First-principles data

Crystal & Symmetry & System & Method & Remark & Result & measured \\
\hline
GaSi$_{3}$ & I-42d & - & r2SCAN meta-GGA & - & density 3.04 g/cm³; energy above competing phases 176 meV/atom; cohesive energy 4.03 eV/atom; states at Fermi level 0.52 per eV per atom & - \\
Ti$_{4}$InNa$_{2}$Rb$_{2}$SbTe$_{8}$ & Cm & double counting: fixed, kelvin: 300 & PBEsol+DMFT at 300 K with a fixed double counting, paramagnetic & - & paramagnet's gap by DMFT 0.0 eV; mass enhancement by DMFT 2.42; electronic heat capacity coefficient γ by DMFT, per formula unit 178.7 mJ/(mol K²); paramagnet's largest lasting local moment along one axis by DMFT 0.85 μB; largest instantaneous local moment along one axis by DMFT 1.71 μB & - \\
Ge$_{2}$Si & P-3m1 & - & r2SCAN meta-GGA & - & volume 22 Å³/atom & - \\
Mg3(PO4)2·8H2O & C2/c & (010) surface & r²SCAN+rVV10 & - & ionization energy 6.6 eV & - \\
GeAsSe & P-3m1 & - & r²SCAN+D4 & - & bulk modulus 29 GPa & - \\
Mn$_{3}$ZnTe$_{4}$ & I-42m & - & r²SCAN+rVV10 & - & energy of formation -0.5 eV/atom & - \\
IrZr$_{4}$Si$_{4}$ & C2/m & - & the RPA on formation and cohesion (on r²SCAN's orbitals) & from hcp Zr & formation energy by the RPA -0.99 eV per atom & - \\
Mn$_{5}$TeCl$_{9}$ & P2$_{1}$/c & - & r²SCAN+rVV10 & - & net moment 0.0 μB/atom & - \\
3R-CrCuO$_{2}$ & - & - & r²SCAN+U+rVV10 & - & bulk modulus 174 GPa & bulk modulus = 156.7 GPa (powder, high-pressure X-ray diffraction) \\
ScIn3O6 & P-1 & - & r2SCAN meta-GGA & - & volume 13 Å³/atom & - \\
Mg$_{2}$ScCr$_{3}$O$_{12}$C$_{2}$ & P1 & - & r2SCAN meta-GGA & - & bulk modulus 118 GPa & - \\
VCa$_{4}$O$_{5}$ & R-3m & - & r²SCANh & - & largest atomic moment 2.24 μB; magnetisation 0.00 T; lead of parallel spins over the best other order -89 meV per magnetic atom & - \\
LaTlTe$_{2}$ & Fm-3m & - & r²SCAN+rVV10 & - & density 7.89 g/cm³; energy above competing phases 134 meV/atom; cohesive energy 4.06 eV/atom & - \\
NbTiMg$_{2}$O$_{5}$N & P-1 & - & r2SCAN meta-GGA & - & theoretical band gap 3.2 eV & - \\
MnTa9Nb2S6 & Pma2 & - & r²SCAN+rVV10 & - & bulk modulus 153 GPa & - \\
GaFe$_{6}$Ti$_{5}$ & Cmmm & (011) facet, NM calculation & r2SCAN meta-GGA & - & work function 3.7 eV & - \\